DFT results

As measured, AgInTe2 (chalcopyrite, I-42d) has a density of 6.12 g/cm³ (X-ray). DFT-r2SCAN predicts that AgInTe2 in P4/mmm has a density of 7.277 g/cm³, a mean distance to the nearest neighbour of 2.984 Å, a lattice constant a of 4.274 Å, a lattice constant c of 5.969 Å and a shortest distance from Ag to another atom of 2.984 Å.

DFT (LDA) gives KAgCl2 in P-3m1 a hole mass (harmonic mean over directions) of 1.228 m_e.

PET-OMAD-S (machine-learned potential) gives RbAu3Se2 in P-3m1 a lowest optical phonon at the zone centre (negative if imaginary) of 36.43 cm⁻¹.

As measured, unstrained Ga2O3 (β, C2/m) has a smallest direct gap of 4.9 eV (ARPES). HSE06@PBE predicts that beta-Ga2O3 ((100) biaxial strain, ε = +3%) has a calculated smallest direct gap of 3.843 eV.

DFT-PBEsol predicts that GeSnO4 in Cmmm has a density of 6.546 g/cm³, a mean distance to the nearest neighbour of 1.929 Å, a lattice constant a of 6.451 Å, a lattice constant b of 6.562 Å, a lattice constant c of 3.060 Å and a mean distance from the Ge site to its 6 nearest neighbours of 1.924 Å.

DFT-PBE gives Hf2CoNi3Si4 in C222 a density of states within about 0.2 eV of the Fermi level of 0.543 states/eV per atom, a spin polarisation near the Fermi level of 2.84 % and a largest spin moment on one atom of 0.594 μB.

PET-OMAD-S (machine-learned potential) predicts that LaPd2Ge2 in I4/mmm has a volume of 18.9 Å³/atom.

DFT-PBE gives BaCaAl8 in Cmmm a density of 2.897 g/cm³, a mean distance to the nearest neighbour of 2.810 Å, a lattice constant a of 6.304 Å, a lattice constant b of 11.30 Å, a lattice constant c of 6.329 Å and a mean distance from the Ca site to its 16 nearest neighbours of 3.508 Å.

In the lab, HgTe (F-43m) shows a volume of 33.50 Å³/atom (diffraction). DFT-PBE predicts that cinnabar HgTe has a volume of 33.7 Å³/atom.

HSE06@PBE predicts that Na2Li2OTe in R-3m has a calculated smallest direct gap of 1.333 eV.

DFT-PBE predicts that Hf2Nb2Si3Ge in Pm (remark: doubtful: it includes the strain energy of another functional's geometry) has an energy of formation of -0.60 eV/atom.

When BaTiO3 (P4mm) is measured, the formation enthalpy is -1659.8 kJ/mol (298 K). DFT-PBEsol predicts that cubic BaTiO3 in Pm-3m (started as Pmmm) has an energy of formation of -3.22 eV/atom.

DFT-PBEsol gives Sb3GaPAs3 in Pmm2 (in the In3GaPAs3 lattice) a mean distance to the nearest neighbour of 2.540 Å and a mean distance from the Sb site to its 4 nearest neighbours of 2.737 Å.

DFT-r2SCAN predicts that Zr5C2N3 in R-3m (+1.5% biaxial strain in the (0001) plane) has a volume of 12.8 Å³/atom.

GFN1-xTB (tight binding) gives BeSe in P63/mmc a volume of 15.1 Å³/atom.

optB86b-vdW gives RuCo3Ge2Si2 in Cm ((001) biaxial strain, ε = -1%) a density of states within about 0.2 eV of the Fermi level of 0.572 states/eV per atom.

DFT-PBE gives Cd6S3Se2Te in P31m a hole mass (harmonic mean over directions) of 0.212 m_e, a shear modulus (Hill average) of 15.16 GPa, a Young's modulus (Hill average) of 41.03 GPa, an elastic constant C11 of 67.99 GPa and an elastic constant C12 of 38.24 GPa.

DFT-PBE predicts that LiCoF4 in P2_1/c (under uniaxial strain of -2% in the [010] direction) has a longest distance from F to its first shell of neighbours of 2.035 Å and a mean transverse strain of 0.658 %.

DFT-PBE predicts that tetragonal perovskite PbTiO3 (under uniaxial strain of -2.25% in the [001] direction) has a mean transverse strain of 0.428 %.

DFT-PBE gives PtNi3GeSi3 in Pm ((010) biaxial strain, ε = +1%) a volume of 13.5 Å³/atom.

HSE06@PBE predicts that HfZrO4 in Pmmn has a calculated band gap of 6.23 eV.

optB88-vdW gives L12 FeNi3 in Pm-3m (+1% uniaxial strain along [001]) (remark: doubtful) a mean Fermi velocity of 2.947 10⁵ m/s.

PBE+rVV10L gives WSeTe in P3m1 (-2.4% biaxial strain in the (0001) plane) a volume of 22.2 Å³/atom.

rev-vdW-DF2 gives CdCuO2 in P4/mmm an energy of formation of -0.84 eV/atom.

DFT-PBE predicts that KLiH2O2 in Pm has a volume of 13.4 Å³/atom.

DFT-r2SCAN gives W3GeSi5 in Fmm2 (under uniaxial strain of -2% in the [001] direction) an energy relative to the unstrained cell of 9.470 meV/atom and a uniaxial stress, positive in tension of -11.29 GPa.

DFT-PBEsol gives InAl3N4 in P3m1 a density of 4.487 g/cm³, a mean distance to the nearest neighbour of 1.914 Å, a lattice constant a of 3.207 Å, a lattice constant c of 10.46 Å and a mean distance from the Al site to its 4 nearest neighbours of 1.924 Å.

DFT-PBEsol gives MgZnO2 in R-3m (under uniaxial strain of -1% in the [0001] direction) an energy relative to the unstrained cell of 0.880 meV/atom and a uniaxial stress, positive in tension of -2.731 GPa.

DFT-PBEsol gives VAl3O6 in R3 ((0001) biaxial strain, ε = -1%) a largest spin moment on one atom of 1.819 μB.

SevenNet-0 (machine-learned potential) predicts that Zn2SeTe in R3m (uniaxial strain ∥ [0001]: +3%, transverse dimensions constant) has an energy relative to the unstrained cell of 5.834 meV/atom and a uniaxial stress, positive in tension of 2.274 GPa.

DFT-PBE gives Al4P3As in R3m (under uniaxial strain of -2% in the [1-100] direction) a hole mass (harmonic mean over directions) of 0.335 m_e, an energy relative to the unstrained cell of 3.283 meV/atom and a uniaxial stress, positive in tension of -2.391 GPa.

SevenNet-l3i5 (machine-learned potential) predicts that B2 ZnPd in Pm-3m has an elastic constant C11 of 124.5 GPa, an elastic constant C12 of 138.1 GPa and an elastic constant C44 of 39.35 GPa.